rhombohedral InScO3 (space group R3, #146)
functional: DFT-PBEsol
remark: doubtful
harmonic mean of the directional hole effective masses: 1.320 m_e

2H-CuInO2 (space group P63/mmc)
functional: rev-vdW-DF2
remark: doubtful: the gap is so narrow that the bands may be crossed or inverted
theoretical band-gap energy: 0.12 eV

tetragonal Fe2Co3Ni3 (space group P-4m2, #115)
functional: DFT-PBEsol
net magnetization: 1.48 Bohr magnetons per atom

monoclinic Nb2O5 (space group P2_1/m, #11), +2.4% uniaxial strain along [100]
functional: PBE+D3(BJ)
atomic volume: 12.9 Å3/atom
experiment: unstrained Nb2O5 (C2/c): volume = 11.91 Å³/atom (diffraction)